First-principles data

Crystal, Space group, Case, experiment, Theory, E_vac − E_CBM [eV]
Cd2SnO4, Pbam, "(010) surface, 14.9 Å film", -, PBE, 5.3
α-cristobalite SiO2, P41212, "(001) surface, 6.9 Å film", SiO2 (amorphous): electron affinity 0.9 eV (298 K), HSE06@PBE, 3.8
BeZnSe2, I-42d, "(110) surface, 5.8 Å film", -, PBE, 3.8
InAl2P3, P3m1, "(11-20) surface, 8.0 Å film", -, r²SCAN, 4.1
MgTiO3 (magnesium titanate), -, "(0001) thin film, about 9 Å thick, with Sn for the outermost Ti", -, rev-vdW-DF2, 4.0
hexagonal Ti2NCl (11-20) surface, P-6m2, 4.5 Å film, -, PBE, 4.1
rock-salt PbSe, Fm-3m, "(001) surface, 6.2 Å film", PbSe (Fm-3m): electron affinity 4.2 eV, r²SCAN, 2.9
α-germanium selenide, Pnma, "2D sheet, 2 layers", GeSe (Pnma): electron affinity 4.27 eV (ionisation energy less the band gap), HSE06@PBE, 3.3
rhombohedral Bi2Te3, R-3m, "sheet, 2 layers", Bi2Te3 (R-3m): electron affinity 5.2 eV, LDA, 4.8
beta-germanium nitride (0001) surface, P6_3/m, 6.2 Å film, -, PBE, 5.1
orthorhombic HfTiO4 (hafnium titanate), Pmn2_1, "(100) slab, 7.8 Å film", -, HSEsol, 3.1
trigonal Cd2SSe (11-20) surface, P3m1, 4.3 Å film, -, HSE06@PBE, 3.6